PBEsol predicts that Zr$_{2}$W$_{3}$N$_{5}$ [#139] (cell parameters taken from Zr$_{2}$Nb$_{3}$N$_{5}$) has an average distance from each atom to its closest neighbor of 2.173 Å and an average of the 6 shortest interatomic distances from the W site of 2.214 Å.
PBE gives Pb$_{3}$HfSnO$_{7}$ [#107] an electron band mass of 0.47 m₀.
PBEsol predicts that Ru$_{5}$Pt$_{3}$ [#187] (-1% (0001) biaxial strain) has an average DOS within approximately ±0.2 eV of the Fermi level of 1.065 states/eV per atom, an energy relative to the unstrained structure of 5.306 meV/atom and a direction-averaged in-plane stress σ$_{ip}$ (positive for tension) of -6.453 GPa.
r2SCAN predicts that Pb$_{2}$AlTaO$_{6}$ [#123] (remark: doubtful) has an electron band mass of 0.44 m₀.
SevenNet-l3i5 (machine-learned potential) gives Y$_{4}$AlN$_{5}$ [#166] a stiffness matrix element C44 of 95.00 GPa, a VRH Poisson's ratio of 0.302, a v$_{L}$ (polycrystal) of 6.962 km s⁻¹, a polycrystalline transverse sound velocity of 3.706 km s⁻¹ and a θ$_{D}$^el of 516.6 K.
r2SCAN gives KNaFeF4 [I4mm] (at 12 GPa) a net magnetization of 0.00 Bohr magnetons per atom.
PBEsol predicts that Na$_{6}$VWO$_{8}$ [#3] has a ΔE$_{f}$ of -2.02 eV/atom.
PBEsol gives Pb₂HfRuO₆ (lead hafnium ruthenium oxide) [I4/m, #87] ((110) plane strained biaxially by +2.4%, remaining dimensions unchanged) a net magnetization of 0.20 Bohr magnetons per atom.
When ZrO2 (P21/c) is measured, the volume is 11.70 Å³/atom (diffraction). PBEsol gives monoclinic zirconium oxide [#14] an atomic volume of 11.6 Å³/atom.
PBEsol predicts that V$_{3}$Te$_{4}$ [#12] has an average Te-site bond length (first coordination sphere) of 2.705 Å.
Measurements on unstrained InSb (F-43m) find a volume of 34.12 Å³/atom (diffraction). SevenNet-0 (machine-learned potential) gives wurtzite indium(III) antimonide [#186] (uniaxial [1$\bar{1}$00] strain of +0.8%) an atomic volume of 36.6 Å³/atom.
PBE gives ilmenite magnesium metatitanate (+2% (0001) biaxial strain) a lattice strain perpendicular to the (0001) planes of -1.212 %.
PBEsol+U gives ThY [#221] an atomic volume of 30.8 Å³/atom.
GFN1-xTB (tight binding) gives InGa$_{2}$AlP$_{4}$ [#6] ((010) in-plane biaxial strain of +1.5%, no out-of-plane cell relaxation) an energy relative to the unstrained structure of 5.208 meV/atom and a direction-averaged in-plane stress σ$_{ip}$ (positive for tension) of 2.354 GPa.
PET-OMAD-S (machine-learned potential) predicts that Al2CS [R3m] (+2% uniaxial strain along [11-20]) has an energy relative to the unstrained structure of 3.376 meV/atom and a uniaxial tensile stress (negative in compression) of 3.413 GPa.
PBEsol gives a nanosheet of hafnium(IV) selenide (HfSe$_{2}$) an E$_{vac}$ − E$_{VBM}$ of 5.47 eV.
MACE-MPA-0 (machine-learned potential) predicts that NbRh$_{6}$Ge$_{6}$ [#191] has a stiffness matrix element C44 of 51.29 GPa.
LDA gives AlB2-type hafnium diboride (+0.8% (0001) biaxial strain) a lowest zone-center optical phonon frequency (negative if imaginary) of 458.2 cm-1.
r2SCAN predicts that Ge$_{2}$Sn [#44] has a mass per unit volume of 5.470 g/cm^3, an average distance from each atom to its closest neighbor of 2.528 Å, an a of 4.225 Å, a lattice parameter b of 12.68 Å, a cell parameter along the c axis of 5.986 Å and an average of the 4 shortest interatomic distances from the Sn site of 2.642 Å.
PBEsol predicts that Mg$_{2}$Cd$_{2}$SeTe$_{3}$ [#42] (+1.6% (001) biaxial strain) (remark: doubtful) has a static relative permittivity of 9.6.
PBE+D3(BJ) gives In$_{3}$GaSe$_{3}$S [#156] (-1.5% (0001) biaxial strain) a lattice strain perpendicular to the (0001) planes of 0.893 %.
LDA gives Hg$_{2}$SeS [#115] an atomic volume of 26.5 Å³/atom.
PBE+U predicts that SrVGe$_{3}$O$_{9}$ [#188] has a ΔE$_{f}$ of -2.39 eV/atom.
LDA gives In6Sb5N [P31m] an average DOS within approximately ±0.4 eV of the Fermi level of 0.106 states/eV per atom.